Task: estimate the HSE06+D3(BJ) result for PoTe3Se8 [C2].
Answer: mean atomic volume 26.8 Å³ per atom

Task: estimate the r²SCAN result for ScNbMoGa [P4mm] (+1% biaxial strain in the (110) plane, other dimensions held).
Answer: lowest q = 0 optical phonon frequency ν_opt (minus sign if imaginary) 109.4 cm^-1

Q: What does HSE give for tungsten aluminium boride MAB phase?
A: The DOS within ~0.2 eV of E_F is 0.165 states/eV per atom.

As measured, Cs2NaYBr6 (Fm-3m) has a volume of 36.12 Å³/atom (diffraction).
Q: What does r²SCAN give for elpasolite Cs2NaYBr6 [Fm-3m]?
A: The mean atomic volume is 36.4 Å³ per atom.

Q: What does vdW-DF3-opt1 give for LaAgPdAu [Pmmm]?
A: The DOS within ~0.2 eV of E_F is 0.453 states/eV per atom and the mean Fermi velocity ⟨v_F⟩ is 6.070 10⁵ m/s.

Q: What does r2SCAN+rVV10 give for CsNaPbF6 [P312] (remark: doubtful)?
A: The directionally averaged hole effective mass (harmonic mean) is 3.638 mₑ.

Task: estimate the r²SCAN result for CuSnCl6 [R-3] (remark: without LO-TO splitting).
Answer: highest optical phonon frequency at Γ 301 cm^-1

Task: estimate the PET-MAD-S 1.6 (machine-learned potential) result for Ti3IrAgIn3 [P-6].
Answer: stiffness matrix element C44 67.54 GPa, polycrystalline Poisson's ratio ν (Hill average) 0.306, longitudinal sound velocity v_l (polycrystalline) 4.574 km s⁻¹, isotropic aggregate V_S 2.418 km s⁻¹ and θ_D from elastic constants 304.9 K

Q: What does r²SCAN give for C16 Zr2Ni [I4/mcm] (+1.5% uniaxial strain along [110])?
A: The mean transverse strain ε_trans is -0.700 %.

Q: What does HSE06+D3 give for MgZnAsI [R-3m] (remark: without LO-TO splitting)?
A: The highest optical phonon frequency at Γ is 293 cm^-1.

Q: What does HSE give for Cs2RbAlF6 [Fm-3m]?
A: The computed energy gap is 8.91 eV.

Task: estimate the GGA-PBEsol result for ordered Si0.4375Ge0.5625 [P3m1] (+0.8% uniaxial strain along [0001]).
Answer: mean atomic volume 21.6 Å³ per atom

Q: What does DFT-LDA give for Mg2Zn2SeTe3 [P-4m2]?
A: The mean atomic volume is 28.1 Å³ per atom.

Task: estimate the r²SCAN result for B20 RuGe [P213] (+2.25% biaxial strain in the (111) plane, other dimensions held).
Answer: energy difference ΔE with respect to the unstrained lattice 19.18 meV per atom and mean in-plane stress σ_∥ (positive = tensile) 8.973 GPa

Measurements on Si3N4 (P63/m) find a volume of 10.39 Å³/atom (150 K, diffraction).
Q: What does r2SCAN+rVV10 give for β-trisilicon tetranitride [P63/m]?
A: The mean atomic volume is 10.4 Å³ per atom.

Q: What does GFN1-xTB (tight binding) give for B2NP [P3m1] (+3% biaxial strain in the (10-10) plane) (remark: without LO-TO splitting)?
A: The highest optical phonon frequency at Γ is 887 cm^-1.